DFT results

formula & space group & system & functional & result & experimental value \\
\hline
Sr$_2$Ti$_3$O$_8$ & Cmm2 & - & r²SCAN & theoretical least direct gap 2.43 eV & - \\
LuY$_2$BeB$_5$ & Amm2 & compare: mixture & PBE & volume in PBE 12.43 Å³ per atom; formation energy in PBE -0.477 eV per atom & - \\
Sb$_2$SiO$_5$ & P2$_1$/c & - & r²SCAN & formation energy -1.97 eV per atom & - \\
Sr5Hg7Ti12O36 & P-1 & - & r²SCAN & formation energy -2.66 eV per atom & - \\
cubic double perovskite Ba$_2$MgWO$_6$ & - & - & r²SCAN & volume 13.3 Å³ per atom & volume 13.32 Å³/atom (diffraction) \\
Zn$_4$Se$_2$I$_3$Br & Pmm2 & - & HSE06+D3 & formation energy -0.78 eV per atom & - \\
PtCdIn & F-43m & - & r²SCAN & density 10.76 g/cm³; energy above competing phases 25 meV/atom; cohesive energy 3.51 eV/atom; states at Fermi level 0.40 per eV per atom & - \\
Ga$_2$GeO$_5$ & C2/m & compare: mixture & PBE & volume in PBE 12.10 Å³ per atom; formation energy in PBE -1.725 eV per atom & - \\
LaBr & R$\bar{3}$m & - & r2SCAN+rVV10 & volume 28.2 Å³ per atom & - \\
α-NaVO3 & C2/c & - & HSE06 & theoretical band gap 4.87 eV & band gap 3.1 eV (powder, 295 K, diffuse reflectance) \\
Mg$_2$RhH$_6$ & Fm$\bar{3}$m & - & PBE & net magnetic moment 0.00 μB per atom & - \\
Zn$_2$GaTaN$_4$ & I$\bar{4}$ & temperature: 300 & Boltzmann equation in r2SCAN & mean lattice thermal conductivity in r2SCAN at 300 K 47.0 W/(m K); lattice thermal conductivity in its worst direction at 300 K by the Boltzmann equation in r2SCAN 46.48 W/(m K); ratio of the best direction's lattice thermal conductivity to the worst's at 300 K by the Boltzmann equation in r2SCAN 1.03; mean width of the phonons, as a share of their frequency, at 300 K by the Boltzmann equation in r2SCAN 0.6 %; share of the lattice thermal conductivity that is tunnelling between modes at 300 K by the Boltzmann equation in r2SCAN 0.0 % & - \\
TlScO$_2$ & R$\bar{3}$m & - & HSE06 & theoretical least direct gap 1.75 eV & - \\
Sc$_2$ZrIn & P4/mmm & compare: mixture & PBE against the same mixture & energy in PBE above the mixture of its competing phases 37 meV per atom & - \\
Th$_3$ZrO$_8$ & I$\bar{4}$2m & - & HSE06 & theoretical least direct gap 6.10 eV & - \\
K$_2$Ag$_3$BH$_4$ & R3 & - & r2SCAN+rVV10 & density 3.66 g/cm³; energy above competing phases 69 meV/atom; cohesive energy 2.91 eV/atom; states at Fermi level 0.14 per eV per atom & - \\
CuGaGe$_2$P$_4$ & P$\bar{4}$2m & temperature: 300 & Boltzmann equation in PET-MAD, on a structure that the potential relaxed and DFT didn't & mean lattice thermal conductivity at 300 K by the Boltzmann equation in a learned potential 39.81 W/(m K); lattice thermal conductivity in its best direction at 300 K by the Boltzmann equation in a learned potential 40.22 W/(m K); lattice thermal conductivity in its worst direction at 300 K by the Boltzmann equation in a learned potential 39 W/(m K); ratio of the best direction's lattice thermal conductivity to the worst's at 300 K by the Boltzmann equation in a learned potential 1.03; mean lattice thermal conductivity with one isotope of each element at 300 K by the Boltzmann equation in a learned potential 42.31 W/(m K); mean width of the phonons, as a share of their frequency, at 300 K by the Boltzmann equation in a learned potential 0.8 % & - \\
RbVTeO$_6$ & P1 & - & r²SCAN & formation energy -1.86 eV per atom & - \\
Rb2TiSe3 & Cmcm & - & HSE06 & theoretical band gap 1.67 eV & - \\
RbPtTl & P6$_3$/mmc & spin-restricted & r²SCAN & formation energy -0.14 eV per atom & - \\
RbIO4 & I41/a & - & r²SCAN & volume 19.0 Å³ per atom & volume 19.04 Å³/atom (diffraction) \\
NiFeP$_2$S$_2$ & P2$_1$/c & - & HSE06 & theoretical band gap 0.12 eV & - \\
LuPdIn & P-62m & - & r²SCAN & density 10.59 g/cm³; energy above competing phases -29 meV/atom; cohesive energy 4.47 eV/atom; states at Fermi level 0.70 per eV per atom & - \\
rhombohedral NdAlO$_3$ & - & - & r²SCAN & volume 10.6 Å³ per atom & volume 10.69 Å³/atom (diffraction) \\
LiGe & P4/mmm & - & r2SCAN, for the best-conducting or the mean polarisation & energy of the lowest plasmon for the best-conducting or the mean polarisation 15.24 eV & - \\
Ru$_2$BeSi & Fm$\bar{3}$m & - & r²SCAN & formation energy -0.56 eV per atom & - \\
Ca$_2$MgNi$_3$N$_3$ & P4$_2$/mmc & - & PBEsol, Reuss's bound at 300 K & Reuss bulk modulus at 300 K by PBEsol 109.2 GPa & - \\
PbPtSe & P2$_1$3 & - & r²SCAN & formation energy -0.46 eV per atom & - \\
inverse perovskite LiSrF$_3$ & - & - & HSE06 & theoretical band gap 9.51 eV & - \\
TlGaO3 & P63/mmc & - & r²SCAN & volume 12.3 Å³ per atom & - \\
BaPbSn$_2$O$_6$ & Imm2 & - & an optimally tuned hybrid with spin-orbit coupling & theoretical band gap 2.99 eV & - \\
La$_2$N & R$\bar{3}$m & - & r²SCAN & largest atomic moment 0.09 μB; magnetisation 0.11 T; size of the spin polarisation at Fermi level 28 % & - \\